r²SCAN gives Sr2YAuO6 in Fm-3m (remark: doubtful) a hole effective mass (harmonic mean over directions) of 2.192 m0.
r²SCAN predicts that Be$_4$OTe$_3$ in P$\bar{4}$3m, cubic has a formation enthalpy of -0.7 eV per atom.
vdW-DF gives Au$_2$Ge$_3$Pd$_2$SiSr$_2$ in C2, monoclinic (remark: doubtful: it includes the strain energy of another functional's geometry) a formation enthalpy of -0.5 eV per atom.
r²SCAN gives CoMn$_2$Ni in I$\bar{4}$m2, tetragonal (remark: doubtful: it relaxed to a cell whose proportions differ from the given one's by over 8%) a density of states N(E) averaged over approximately E$_F$ ± 0.4 eV of 0.774 states/eV per atom, a spin polarization near the Fermi level of -42.36 % and a maximum local spin moment of 3.666 μB.
GGA-PBEsol predicts that As$_2$In$_3$S in P$\bar{3}$m1, trigonal has a formation enthalpy of -0.2 eV per atom.
GGA-PBEsol predicts that CaSb2 in Cmcm has a bulk elastic modulus of 47 GPa. In the lab, CaSb2 (P21/m) shows a bulk modulus of 34.7 GPa (powder, synchrotron X-ray diffraction in a diamond anvil cell).
GGA-PBEsol gives HfO$_8$SiZr$_2$ in I$\bar{4}$2m, tetragonal (pressurized to 20 GPa) a lowest zone-centre optic mode frequency (negative when imaginary) of 138.8 1/cm, an average electronic part of the relative permittivity of 4.922, an orientationally averaged refractive index in the long-wavelength limit of 2.219 and a birefringence (n$_e$ − n$_o$) of -0.068.
optB88-vdW gives TlCdRhCl6 in P312 (-1% biaxial strain in the (10-10) plane) an energy relative to the unstrained structure of 0.560 meV per atom and a half-trace of the in-plane stress tensor (compression negative) of -0.274 GPa.
HSEsol gives NaInO2 in R3m an average volume per atom of 12 Å³ per atom.
r²SCAN predicts that Ga$_3$In$_2$N$_5$ in Imm2, orthorhombic has a density ρ of 6.534 g/cm^3, a mean nearest-neighbour (NN) spacing of 1.983 Å, an a-axis lattice constant of 3.306 Å, a lattice parameter b of 16.77 Å, a c lattice constant of 4.665 Å and a N-site bond length averaged over the 4 nearest neighbours of 2.037 Å.
GGA-PBEsol predicts that Hf3ZrN4 in P4/mmm has an average volume per atom of 12 Å³ per atom.
GGA-PBEsol gives Ru5Al3 in P-6m2 a lowest zone-centre optic mode frequency (negative when imaginary) of 62.31 1/cm.